WC predicts that Zn2CdSe3 (space group P3m1, no. 156) has an atomic volume of 24.2 Å^3/atom.
r2SCAN+D4 gives AsSeCl (space group P3m1, no. 156) an atomic volume of 24.1 Å^3/atom.
r2SCAN+rVV10 gives SnZrHfTe6 (space group P3m1, no. 156) an atomic volume of 31.7 Å^3/atom.
r²SCAN predicts that Y2GeS (space group I-42d, no. 122) has an atomic volume of 31.6 Å^3/atom.
r2SCAN+D3(BJ) gives MgLa2Hg3 (space group P4/mmm) an atomic volume of 25.4 Å^3/atom.
GGA-PBEsol predicts that BiVO5 (space group C2/c, no. 15) has an atomic volume of 15.9 Å^3/atom.
HSEsol+SOC predicts that Ag2HgSiSTe3 (space group Cm) has an atomic volume of 28.2 Å^3/atom.
r²SCAN predicts that Ti3La4O12 (space group R-3, no. 148) ((11-20) biaxial strain, ε = -1.2%) has an atomic volume of 12.1 Å^3/atom. Experiment gives unstrained Ti3La4O12 (R-3) a volume of 12.33 Å³/atom (diffraction).
rMS-RPBEl gives AgCuAl2O4 (space group P-6m2) (+0.5% biaxial strain in the (0001) plane) an atomic volume of 10.8 Å^3/atom.
SevenNet-0 (machine-learned potential) gives K2IClF2 (space group I4mm) an atomic volume of 25.9 Å^3/atom.
rSCAN gives ZnRb2GeSe4 (space group I-42m, no. 121) an atomic volume of 28.4 Å^3/atom.
LDA gives CaSrNBr (space group R-3m, no. 166) an atomic volume of 21.0 Å^3/atom.
r²SCAN predicts that CdLiRbS2 (space group I-4m2, no. 119) has an atomic volume of 24.4 Å^3/atom.
PET-MAD-S 1.6+D3(BJ) (machine-learned potential) gives TiAg2Rb2Se4 (space group C222, no. 21) an atomic volume of 28.1 Å^3/atom.
vdW-DF gives Hg4Mg2Se5Te (space group P3m1, no. 156) an atomic volume of 31.3 Å^3/atom.
r2SCAN+rVV10 gives CuRh2W (space group I4/mmm, no. 139) an atomic volume of 13.5 Å^3/atom.
LDA predicts that AgTi (space group P4/mmm, no. 123) has an atomic volume of 15.7 Å^3/atom. Experimentally, it has a volume of 17.17 Å³/atom (diffraction).
LDA predicts that Zn2MgSTe2 (space group Imm2, no. 44) has an atomic volume of 26.0 Å^3/atom.
HSE predicts that CrB-type YGe (under uniaxial strain of -2.4% in the [100] direction) has an atomic volume of 22.4 Å^3/atom.
GGA-PBEsol gives CrB-type yttrium monosilicide an atomic volume of 21.1 Å^3/atom.
OFR2 gives yttrium orthoscandate (YScO3) (space group Imma, no. 74) an atomic volume of 12.4 Å^3/atom.
BEEF-vdW gives In3AlSc2Se6 (space group Cm, no. 8) (remark: doubtful: the cells may differ in a second way, such as a distortion that only some of them made, so their differences needn't come from the stated change) an atomic volume of 26.4 Å^3/atom.
PET-OMAD-S (machine-learned potential) predicts that SnAg5 (space group P-62m, no. 189) has an atomic volume of 17.5 Å^3/atom.
HSE gives CuIrCaSi2 (space group I-4m2, no. 119) an atomic volume of 16.5 Å^3/atom.
HSE gives Ag2PdY3 (space group P4/mmm, no. 123) an atomic volume of 23.3 Å^3/atom.
optB88-vdW predicts that Mg3BaTe4 (space group P63/mmc, no. 194) has an atomic volume of 31.0 Å^3/atom.
PET-OMAD-S (machine-learned potential) gives CdBe4SSe4 (space group Imm2, no. 44) an atomic volume of 18.2 Å^3/atom.
AM05 gives Al3GaN3As (space group Pm, no. 6) (under uniaxial strain of +1.6% in the [100] direction) an atomic volume of 13.3 Å^3/atom.
PET-OMAD-S (machine-learned potential) gives Pb2SnS2Te (space group P-3m1) an atomic volume of 27.3 Å^3/atom.
HSE predicts that BiSrBaBr (space group R-3m, no. 166) has an atomic volume of 42.4 Å^3/atom.
mBEEF predicts that ordered Ga0.5Al0.5Sb (space group P-4m2, no. 115) has an atomic volume of 29.3 Å^3/atom.
HSE gives CuHfGe (space group P63/mmc, no. 194) an atomic volume of 16.0 Å^3/atom.